First-principles data

CrCo intermetallic (Pmma), (001) surface, 4.3 Å thick film
functional: r2SCAN-L
WF: 4.58 eV

Sc₂SbS (Pnma), (001) surface, 13.1 Å thick film
functional: SCAN+rVV10
WF: 2.58 eV

Rh2In2Sn (P4/mbm), (100) surface, 3.5 Å film
functional: HSE06
remark: doubtful
WF: 4.12 eV

MoRh₃Zn₂ intermetallic (P4/mmm), (101) surface, 5.4 Å thick film
functional: HSE06
WF: 4.13 eV

magnesium aluminum boride (MgAl₂B₆) (P6/mmm), (10-10) surface, 4.5 Å thick film
functional: HSE06
remark: doubtful
WF: 5.21 eV

Mg2AuAg, (110) film, about 9 Å thick, with Pd for the outermost Ag
functional: PBEsol+SOC
remark: doubtful: the k-mesh, or the interpolation on it, may be too coarse
WF: 4.07 eV

silver rhodium chloride (Ag₂RhCl₆) (R-3), sheet, 2L
functional: r2SCAN+D3(BJ)
WF: 7.00 eV

Ca₃Pd₂Au intermetallic (P4/mmm), (110) surface, 9.9 Å thick film
functional: HSE06
WF: 2.94 eV

Ru4RhAl5 (P4/mmm), (101) surface, 8.7 Å film
functional: PBEsol
WF: 4.05 eV

potassium silver indium chloride (KAgInCl₆) (C2), (100) surface, 3.5 Å thick film
functional: LDA
WF: 6.37 eV

Al₃Cu₂NiHf₂Sc (Amm2), (010) surface, 5.6 Å thick film
functional: r²SCAN
WF: 3.47 eV

Nb₂Ru intermetallic (I4/mmm), (001) surface, 9.6 Å thick film
functional: PBEsol
WF: 4.13 eV

Ru₃CuAl₂ intermetallic (P-3m1), (10-10) surface, 3.6 Å thick film
functional: r²SCAN
WF: 4.50 eV

InGaTe, (11-20) film, about 8 Å thick, with Sc for the outermost In
functional: PBEsol
WF: 4.59 eV

calcium platinum silicide (CaPtSi) (Pnma), (010) surface, 8.7 Å thick film
functional: PBEsol
WF: 3.52 eV

cobalt germanide (Co₅Ge₃) (P6₃/mcm), (10-11) surface, 7.4 Å thick film
functional: r²SCAN
WF: 4.46 eV

HfCo₂Ga₅ intermetallic (I4/mmm), (100) surface, 7.8 Å thick film
functional: r²SCAN
WF: 4.51 eV

MnP-type iridium monosilicide (Pnma), (010) surface, 4.9 Å thick film
functional: HSE06
remark: doubtful
WF: 5.10 eV
measured: IrSi (Pnma): work function = 5.08 eV (photoemission in UHV)

CsCl-type LaAg (Pm-3m), (110) surface, 10.6 Å film
functional: r²SCAN
WF: 2.86 eV

CaLa₂Zn intermetallic (Immm), (001) surface, 18.4 Å thick film
functional: PBEsol
WF: 2.62 eV

Hf₆CN₂ (P-31m), (11-20) surface, 5.6 Å thick film
functional: HSE06
WF: 3.31 eV

TaWS3Te, Sb substituting for Te in a sheet, 1 in 6
functional: mBEEF
remark: doubtful
WF: 5.98 eV

BaZnIn intermetallic (C2/m), (010) surface, 10.0 Å thick film
functional: r²SCAN
WF: 3.04 eV

Rh₇Al₃ intermetallic (C2/m), (100) surface, 12.8 Å thick film
functional: PBEsol
WF: 4.73 eV